First-principles data

1. tetragonal NbIr₈ (I4/mmm), (1 1 0) slab, 5.8 Å slab: TASK theoretical band gap 0.0 eV
2. orthorhombic Hf₃MnN (Cmcm), (1 1 0) slab, 6.2 Å slab: HISS theoretical band gap 0.0 eV
3. tetragonal Hf₃P (I4̄): r²SCAN theoretical band gap 0.0 eV
4. orthorhombic Ba₂LaAcO₄I₂ (Amm2): DD-RSH-CAM theoretical band gap 5.6 eV
5. orthorhombic calcium zirconium trioxide (CaZrO₃) (Cmcm), (0 1 0) slab, 10.3 Å slab: HSE06 theoretical band gap 2.8 eV
6. monoclinic Cr₂Ta₂C₃ (C2/m): BEEF-vdW theoretical band gap 0.0 eV
7. 1T-WSe2 (P-3m1): HSE06 theoretical band gap 0.0 eV; vs lab value: WSe2 (2H, P63/mmc): band gap = 1.3 eV (time-resolved ARPES)
8. orthorhombic HfCoSi₃ (Cmmm): HSE06 theoretical band gap 0.0 eV
9. Au₂In₃, (0001)-oriented slab, ca. 13 Å thick, outermost indium exchanged for tin: r²SCAN theoretical band gap 0.0 eV
10. BaZrWN4 (P21/m): HSE06 theoretical band gap 2.9 eV
11. monoclinic PtPdTe₂Se₂ (Pc): r²SCAN theoretical band gap 0.0 eV
12. tetragonal Ta₃MoW₂Al₂ (I4mm): HSE06 theoretical band gap 0.0 eV
13. CoPd3 (I4/mmm): HSE06 theoretical band gap 0.0 eV
14. tetragonal In₂PBi (I4̄2d): TASK theoretical band gap 0.0 eV
15. tetragonal RuRh₂Pt (I4̄m2), (1 0 0) slab, 9.5 Å slab: HSE06 theoretical band gap 0.0 eV
16. triclinic Ba₂Sb₃AsP₂ (P1): HSE06 theoretical band gap 0.5 eV
17. orthorhombic GaAl₄P₄As (Imm2), (1 0 0) slab, 7.8 Å slab: LDA theoretical band gap 1.3 eV
18. hexagonal K₂AgAuTe₂ (P6̄m2): PBEsol theoretical band gap 0.0 eV
19. orthorhombic ScTe₂ (Immm), (0 0 1) slab, 13.5 Å slab: BEEF-vdW theoretical band gap 0.0 eV
20. Si2CGe (Fmm2), (110) surface, 9.7 Å film: r²SCAN theoretical band gap 0.5 eV
21. rhombohedral ZnInAsSe (R3m), (112̄0) slab, 12.5 Å slab: PBEsol theoretical band gap 1.0 eV
22. orthorhombic Rb₂GeClBr₃ (Immm): GW (G0W0@r2SCAN) theoretical band gap 2.2 eV
23. monoclinic Ag₂HgSiS₃Se (Cm): HSE06 theoretical band gap 1.4 eV
24. Al2MnWO8 (Cmmm): HSE06 theoretical band gap 2.0 eV
25. In2Se5 (Cc): HSE06+D3 theoretical band gap 2.0 eV
26. orthorhombic Ru₂SnPb₃ (Fmm2): BLYP theoretical band gap 0.0 eV
27. Lu₂Ni₂In, (100)-oriented slab, slab thickness of about 7 Å: PBEsol theoretical band gap 0.0 eV
28. hexagonal BaMgAu (P6̄2m), (101̄0) slab, 21.0 Å slab: r²SCAN theoretical band gap 0.0 eV
29. orthorhombic Cu₂HgSiSe₂Te₂ (Fmm2), (1 1 0) slab, 5.9 Å slab: LDA (remark: doubtful: the gap is so narrow that the bands may be crossed or inverted) theoretical band gap 0.1 eV
30. monoclinic Ti₂Ta₂C₃ (C2/m), (0 0 1) slab, 15.5 Å slab: r2SCAN+SOC theoretical band gap 0.0 eV
31. Fe₂Ge, (101̄0)-oriented slab, slab thickness of about 11 Å: HSE12s theoretical band gap 0.0 eV
32. tetragonal MnFe₄PtNi₄ (P4mm), (1 1 0) slab, 3.6 Å slab: HSE06 theoretical band gap 0.0 eV